Simulation summary

[WC] Lu2SSe2 (#5) (remark: doubtful: it includes the strain energy of another functional's geometry): ΔE vs. Immm order = -1.496 meV/atom
[LAK] Hf3Co4Al (#166) (remark: doubtful: it includes the strain energy of another functional's geometry): heat of formation = -0.42 eV per atom
[HSE] PbAg2AlSe4 (I222): average DOS within approximately ±0.2 eV of the Fermi level = 0.230 states/eV per atom
[r²SCAN] Sn4Ge4SeSTe6 (#2), -1.2% isotropic strain within the (001) plane: E_strained − E_unstrained = 2.989 meV/atom, average of the two in-plane principal stresses (tension taken as positive) = -1.361 GPa
[GGA-PBEsol] Zn4Bi2O (#139): V/N = 19.2 Å³ per atom
[GGA-PBEsol] Pd12CoSn3 (P4/mmm): V/N = 15.2 Å³ per atom
[r²SCAN] TlUF6 (#148): V/N = 16.9 Å³ per atom
[HSEsol] Fe5Ir (Amm2): average DOS within approximately ±0.2 eV of the Fermi level = 0.469 states/eV per atom, DOS spin polarization near EF = -39.52 %
[GGA-PBEsol] Ta4Nb7 (#2): average DOS within approximately ±0.4 eV of the Fermi level = 1.395 states/eV per atom
[HSE] ordered In0.2Ga0.8As (#8): lattice constant a = 13.51 Å, b-axis length = 4.071 Å, c = 9.984 Å, density = 5.335 g cm⁻³, average nearest-neighbour interatomic distance = 2.473 Å, conventional unit cell angle β = 119.4 degrees
[r²SCAN] Fe3Co4Si2 (#164): average DOS within approximately ±0.2 eV of the Fermi level = 0.379 states/eV per atom, DOS spin polarization near EF = -8.13 %, largest local magnetic moment (spin contribution) = 2.954 Bohr magnetons
[GGA-PBEsol] Ag2Cu3 (#166): average DOS within approximately ±0.2 eV of the Fermi level = 0.292 states/eV per atom, Voigt–Reuss–Hill shear modulus = 40.42 GPa, Young's modulus (Voigt–Reuss–Hill average) = 110.7 GPa, single-crystal elastic constant C11 = 206.7 GPa, single-crystal elastic constant C12 = 114.8 GPa, single-crystal elastic constant C13 = 99.93 GPa
[HSE] Pb4SnSTe4 (#166): theoretical band gap Eg = 0.77 eV
[r2SCAN+SOC] ZrGeW2Si2 (Amm2): average DOS within approximately ±0.2 eV of the Fermi level = 0.424 states/eV per atom
[GGA-PBEsol] Sc3PtCu2 (#123): V/N = 16.8 Å³ per atom
[PET-OMat-S (machine-learned potential)] In5GaAl2Sb8 (#8), +2% isotropic strain within the (001) plane: E_strained − E_unstrained = 1.328 meV/atom, average of the two in-plane principal stresses (tension taken as positive) = 1.267 GPa
[GGA-PBEsol] ordered Cd0.5Hg0.5S (#160), +0.75% isotropic strain within the (10-10) plane: E_strained − E_unstrained = 0.681 meV/atom, average of the two in-plane principal stresses (tension taken as positive) = 0.582 GPa
[r²SCAN] Na4CdAs2 (#166), +2.4% isotropic strain within the (0001) plane: theoretical band gap Eg = 0.85 eV
[HISS] UAuP2 (I4/mmm) (remark: doubtful): largest local magnetic moment (spin contribution) = 1.835 Bohr magnetons
[HLE16] SrPt4As6 (C2/c): theoretical band gap Eg = 0.00 eV
[r²SCAN] Mg2NiAg (#225): average DOS within approximately ±0.2 eV of the Fermi level = 0.420 states/eV per atom, avg. Fermi velocity vF = 8.081 10⁵ m/s, Voigt–Reuss–Hill shear modulus = 33.23 GPa, Young's modulus (Voigt–Reuss–Hill average) = 87.86 GPa, single-crystal elastic constant C11 = 100.7 GPa, single-crystal elastic constant C12 = 73.20 GPa
[MVS] Nb2Sn3S2Se8 (P3m1): theoretical band gap Eg = 0.00 eV
[rVV10] C4H15B11Br6Pb (#2): V/N = 13.5 Å³ per atom
[HSE06+D3] SrAl2SnO6 (#164): theoretical band gap Eg = 2.87 eV
[HSE06+BSE] lead metagermanate (#59): median photon energy hν for optical transitions = 6.549 eV
[LDA] MgV3N (Pm-3m): net magnetization = 0.00 μB per atom
[r2SCAN+rVV10] Ni5LiP (#123), +4.5% [110] uniaxial strain, lateral dimensions fixed: net magnetization = 0.17 μB per atom
[GGA-PBEsol] Ba3Ge2Si2 (#71), +1.5% isotropic strain within the (001) plane: V/N = 29.1 Å³ per atom
[HSE06+D3] CH3N3O2S (#2): V/N = 11.4 Å³ per atom; vs expt.: volume 11.45 Å³/atom (120 K, diffraction)
[HSE] RhNi7 (#225), -2.4% isotropic strain within the (001) plane: average DOS within approximately ±0.2 eV of the Fermi level = 0.340 states/eV per atom, DOS spin polarization near EF = -29.57 %, largest local magnetic moment (spin contribution) = 1.174 Bohr magnetons
[GGA-PBEsol] Hf5Bi4 (#87), -1.6% isotropic strain within the (001) plane: V/N = 24.8 Å³ per atom
[PBEsol+DMFT] MnIr2Zn (#225) (remark: not the ground state): largest local d moment surviving at long times in the paramagnet = 3.202 Bohr magnetons, maximum short-time (τ = 0) d-shell moment = 3.440 Bohr magnetons